DFT results

Cs2OsO2F4 in C2/m, uniaxial [001] strain of +2.4%, laterally clamped | HSE06 | calculated Eg^dir: 3.172 eV
LaYCu2S4 in P-3m1 | HSE06 | calculated Eg^dir: 3.417 eV
MgZn2SSe2 in Imm2 | PBE0 | calculated Eg^dir: 3.549 eV
K2AgSbO4 in I-4, under biaxial strain of +1% in the (001) plane | r²SCAN+SOC | calculated Eg^dir: 1.250 eV
LiVF6 in C2/m | DD-PBE0+SOC | calculated Eg^dir: 7.486 eV
ordered Ge0.125Si0.875 in Cm, under biaxial strain of -1.6% in the (001) plane | GW (G0W0 from r²SCAN) | calculated Eg^dir: 1.565 eV
ScNbO4 in Cmc21, under biaxial strain of +0.8% in the (001) plane | HSEsol | calculated Eg^dir: 4.437 eV | strain energy: 1.451 meV/atom | mean in-plane normal stress in the tension-positive convention: 2.344 GPa; vs measured: unstrained ScNbO4 (monoclinic wolframite-type, P2/c): band gap = 4.8 eV (powder, UV-vis diffuse reflectance)
AlB2P2As in Imm2, under biaxial strain of +1% in the (100) plane | r²SCAN | calculated Eg^dir: 0.493 eV
Ga4Se3S5 in P1, -1.2% biaxial strain in the (001) plane | HSE06 | calculated Eg^dir: 1.967 eV
In2AlGaS4 in C2 | HSE06 | calculated Eg^dir: 1.284 eV
CdIn4Sb4S in R3m | B1WC | calculated Eg^dir: 0.290 eV
Y2ZnSnN4 in Pm | HSEsol | calculated Eg^dir: 1.116 eV
normal spinel MgAl2O4, under biaxial strain of -0.8% in the (111) plane | HSE06 | calculated Eg^dir: 7.312 eV
ZrSn2S3Se3 in P3m1 | r²SCAN+D3(BJ) | calculated Eg^dir: 1.182 eV
GaPO4 in Cmcm, on the lattice of GaVO4 | rMGGAC | calculated Eg^dir: 3.553 eV; vs measured: unstrained GaPO4 (P3121): band gap = 7.1 eV
CdZn2S2Te in P3m1 | QSGW | calculated Eg^dir: 1.827 eV
BaMg2SbBi in P3m1 | r²SCAN | calculated Eg^dir: 1.456 eV
Mg2ScNbO6 in Fm-3m | GGA-PBEsol | calculated Eg^dir: 1.141 eV
CaMgK2I6 in Pm, on the lattice of CaMgTl2I6 | HSE06 | calculated Eg^dir: 3.919 eV
ordered W0.5Mo0.5Se2 in Cm, pressurized to 6 GPa | r²SCAN+D3(BJ) | calculated Eg^dir: 1.404 eV; vs measured: W0.5Mo0.5Se2 (alloy, P63/mmc) at ambient pressure: smallest direct gap = 1.6 eV (80 K, reflectance)
KTlCu4Nb2S8 in Pm | HSE06 | calculated Eg^dir: 2.502 eV
SbN in C2/m | DD-r²SCANH | calculated Eg^dir: 2.570 eV
Al2GaB2P5 in Cm, uniaxial strain ∥ [010]: +4.5% | DSH | calculated Eg^dir: 1.538 eV
NiSiS3 in C2/m, with the lattice vectors of PdSiS3 | HSE06 | calculated Eg^dir: 2.979 eV